First-principles data

Within PBEsol, Pb2ZrTiO6 (P4mm) (under uniaxial strain of -1% in the [110] direction) is found to have an a-axis lattice constant of 3.975 Å, a unit-cell parameter c of 8.483 Å, a mass density of 8.048 g/cm^3, a ⟨dNN⟩ of 2.062 Å, a shortest Ti–neighbor distance in the first coordination shell of 1.774 Å and a longest Ti–neighbour distance in the first coordination sphere of 1.774 Å. Within PBE, Nb2CN (P3m1) is found to have an a-axis lattice constant of 3.312 Å, a unit-cell parameter c of 5.776 Å, a mass density of 6.412 g/cm^3 and a ⟨dNN⟩ of 2.034 Å. Measurements on Sr3Ge2As4 (P21/c) find a = 7.625, b = 18.514, c = 7.47 Å (diffraction structure determination, on the paper's own axes). Sr3Ge2As4 (P21/c) (biaxial ε∥ = +2%, (001) plane) was studied in PBEsol, where its a-axis lattice constant equals 7.745 Å, its lattice parameter b equals 18.78 Å, its unit-cell parameter c equals 7.359 Å, its mass density equals 4.754 g/cm^3, its ⟨dNN⟩ equals 2.675 Å and its shortest Sr–neighbor distance in the first coordination shell equals 3.099 Å. As measured, RhCoAs (Pnma) has a = 5.918, b = 3.746, c = 7.029 Å (diffraction, on the paper's own axes). RhCoAs (Pnma) was studied in PBE, where its a-axis lattice constant equals 5.950 Å, its lattice parameter b equals 3.789 Å and its unit-cell parameter c equals 7.010 Å. Pb2ZrRuO6 (Fm-3m) (under an applied pressure of 8 GPa) was studied in r2SCAN, where its a-axis lattice constant equals 7.990 Å, its mass density equals 9.150 g/cm^3, its ⟨dNN⟩ equals 2.132 Å and its d_min(Pb–any atom) equals 2.825 Å. Within PBE+D3(BJ), TaNb3S8 (P2/m) (biaxial ε∥ = -2%, (001) plane) is found to have an a-axis lattice constant of 5.639 Å, a lattice parameter b of 3.259 Å, a unit-cell parameter c of 12.10 Å, a mass density of 5.413 g/cm^3, a ⟨dNN⟩ of 2.454 Å and a shortest S–neighbor distance in the first coordination shell of 2.450 Å. Within PBEsol, Sn3Si5C4 (P3m1) is found to have an a-axis lattice constant of 3.307 Å, a unit-cell parameter c of 20.27 Å, a mass density of 4.712 g/cm^3 and a ⟨dNN⟩ of 2.054 Å. Within PBEsol, Ga5AlP2As4 (R3) is found to have an a-axis lattice constant of 6.822 Å, a unit-cell parameter c of 19.48 Å, a mass density of 4.677 g/cm^3 and a ⟨dNN⟩ of 2.397 Å. LiLaMn2F8 (I422) was studied in PBE+U, where its a-axis lattice constant equals 5.428 Å and its unit-cell parameter c equals 10.94 Å. Within PBE, Pb2NbSnO6 (P4/mmm) is found to have an a-axis lattice constant of 4.133 Å, a unit-cell parameter c of 8.276 Å, a mass density of 8.480 g/cm^3 and a ⟨dNN⟩ of 2.206 Å. Si3GeN4SeO (P1) (P1-type order, 54% pairs of dissimilar atoms) was studied in PBEsol, where its a-axis lattice constant equals 4.908 Å, its lattice parameter b equals 5.553 Å, its unit-cell parameter c equals 5.644 Å, its mass density equals 3.818 g/cm^3 and its ⟨dNN⟩ equals 1.766 Å. Within PBEsol, Co4GeSi (Pmc21) (spin polarization neglected) is found to have an a-axis lattice constant of 3.715 Å, a lattice parameter b of 7.096 Å, a unit-cell parameter c of 4.887 Å, a mass density of 8.672 g/cm^3 and a ⟨dNN⟩ of 2.313 Å. Within PBEsol, CoZnO3 (R-3) (under uniaxial strain of +1% in the [0001] direction) is found to have an a-axis lattice constant of 4.872 Å, a unit-cell parameter c of 13.65 Å, a mass density of 6.120 g/cm^3, a ⟨dNN⟩ of 1.878 Å, a shortest O–neighbor distance in the first coordination shell of 1.855 Å and a longest O–neighbour distance in the first coordination sphere of 1.970 Å. CsRbPb2Cl6 (P4/mmm) was studied in PBEsol, where its a-axis lattice constant equals 5.599 Å, its unit-cell parameter c equals 11.21 Å, its mass density equals 3.996 g/cm^3 and its ⟨dNN⟩ equals 3.027 Å. Within r2SCAN, an atomically thin sheet of Ga4SeS3 (+0.8% in-plane uniaxial strain perpendicular to the shortest lattice vector) is found to have an a-axis lattice constant of 3.639 Å, a lattice parameter b of 6.355 Å, a ⟨dNN⟩ of 2.356 Å, a z_max − z_min of the atomic positions of 4.690 Å, a shortest S–neighbor distance in the first coordination shell of 2.334 Å and a longest S–neighbour distance in the first coordination sphere of 2.357 Å. Experimentally, unstrained BiSe (P-3m1) has a = 5.99 Å (298 K). Experimentally, unstrained BiSe (hexagonal, P-3m1) has a density of 8.4 g/cm³. nevskite (BiSe) (P-3m1) (+1% biaxial strain in the (0001) plane) was studied in PBE+D3(BJ), where its a-axis lattice constant equals 4.259 Å, its unit-cell parameter c equals 22.34 Å, its mass density equals 8.172 g/cm^3, its ⟨dNN⟩ equals 2.941 Å, its shortest Se–neighbor distance in the first coordination shell equals 2.878 Å and its longest Se–neighbour distance in the first coordination sphere equals 3.095 Å.